Computed values

Crystal  Space group  System  measured  Theory  Remark  Result
A15 Nb3Al  -  Hf incorporated on the Nb sublattice, substitution level 1/24  -  DFT-PBEsol  -  DOS near EF (about ±0.4 eV) 1.227 states/eV per atom
tetragonal NbN  I4_1md  -  NbN (Fm-3m): volume = 10.50 Å³/atom (diffraction)  MACE-MPA-0+D3(BJ) (machine-learned potential)  -  cell volume per atom 10.8 Å³/atom
KBi2  Fd-3m  neutral O interstitial, 24-atom cell  -  DFT-PBE  doubtful: the k-mesh, or the interpolation on it, may be too coarse  DOS near EF (about ±0.4 eV) 0.332 states/eV per atom
HfTiN2  P4/mmm  (110) surface, 8.7 Å film  -  DFT (LDA)  -  DOS near EF (about ±0.2 eV) 0.450 states/eV per atom
LiNiP  -  slab cut parallel to the (100) plane, thickness t ≈ 8 Å (ordered-cell indices), Cd substitution at the outermost Li sites  -  DFT-PBE  -  DOS near EF (about ±0.2 eV) 0.657 states/eV per atom
rutile-type ZrO2  -  (0 0 1) face, 4.8 Å thick  -  DFT-PBEsol  -  VBM depth below vacuum 4.69 eV
monoclinic FePdSnPb3  C2  -  -  DFT-PBE  -  DOS near EF (about ±0.4 eV) 0.718 states/eV per atom; spin polarisation near the Fermi level -37.02 %; maximum local spin moment 2.399 μ_B
hexagonal PdNi  P-6m2  (11-20) face, 9.3 Å thick  -  DFT-PBEsol  -  DOS near EF (about ±0.2 eV) 1.654 states/eV per atom; spin polarisation near the Fermi level -77.67 %; maximum local spin moment 0.875 μ_B